Compound & Space group & Functional & Remark & Average volume per atom [Å³/atom] & expt. \\
\hline
Au4Co3Sc2 & Fmmm & GGA-PBEsol & - & 15.3 & - \\
Fe5Pt5Pd2 & C2/m & GGA-PBEsol & - & 13.7 & - \\
BaO4SnSr & Cmcm & r²SCAN & - & 15.7 & - \\
CrHf2N3 & I4/mmm & GGA-PBEsol & - & 10.7 & - \\
D019 Ir3W & - & PET-OMat-S (machine-learned potential) & - & 14.7 & volume = 14.35 Å³/atom (diffraction) \\
Bi3In3Se8 & R-3m & r²SCAN & - & 30.5 & - \\
Se5TeZr6 & P-62m & HISS+SOC & - & 20.2 & - \\
Pd3PtS8 & C2/m & PET-OMat-S (machine-learned potential) & - & 18.0 & - \\
O4SeSr & Cmcm & r²SCAN & - & 15.8 & O4SeSr (P21/c): volume = 14.52 Å³/atom (diffraction) \\
CsF6Rb2Sc & Fm-3m & MS0 & - & 22.0 & - \\
Ca4GeSe4Te & I4/m & PET-OMAD-S (machine-learned potential) & - & 25.7 & - \\
HInKSb & R3m & r2SCAN+D3(BJ) & - & 28.6 & - \\
I2Mg & R-3m & rVV10 & - & 34.7 & I2Mg (P-3m1): volume = 34.18 Å³/atom (150 K, diffraction) \\
Al3IrRh2 & P4/mmm & GGA-PBEsol & - & 13.2 & - \\
ordered Cd0.5Hg0.5Te & P21/c & PET-OMat-S+D3(BJ) (machine-learned potential) & - & 32.3 & - \\
CuF2MnO2 & Cmmm & rVV10 & doubtful & 11.6 & - \\
Cu4Pb5Sn3 & P-43m & r2SCAN+SOC & - & 24.0 & - \\
CdMgSe3Zn & P3m1 & GGA-PBEsol & - & 25.5 & - \\
CaInZn3 & Fmm2 & SevenNet-0 (machine-learned potential) & - & 21.2 & - \\
Ca4Mg3 & I4/mmm & GGA-PBEsol & - & 32.1 & - \\
CoPdSb2 & P-3m1 & r2SCAN+rVV10 & - & 18.2 & - \\
Au4Cu & I4/m & EAM (force field) & - & 15.6 & - \\
Cl6HfRb2 & R-3 & PET-OMat-S (machine-learned potential) & - & 31.5 & - \\
ordered Li2BeSn0.75Ge0.25 & P-43m & TM & doubtful: the cell isn't fully relaxed & 13.6 & - \\
hexagonal NiO3Sr & P63/mmc & r²SCAN & - & 11.9 & - \\
Cu7Pd2 & P-31m & MEAM (force field) & - & 12.2 & - \\
GaIr5MoRh & Pmmm & r²SCAN & - & 14.2 & - \\
Cu5Hg2Ga & Fmmm & HISS & - & 14.5 & - \\
B16CaMg3 & Pm & r²SCAN & - & 9.1 & - \\
Co3Ni5 & Cmmm & PET-OMat-S (machine-learned potential) & - & 10.8 & - \\
ordered ZrPdCuGa0.5Al0.25In0.25 & I-42m & SevenNet-l3i5 (machine-learned potential) & - & 16.4 & - \\
BBe4 & P4/nmm & BEEF-vdW & - & 7.9 & volume = 8.00 Å³/atom (diffraction) \\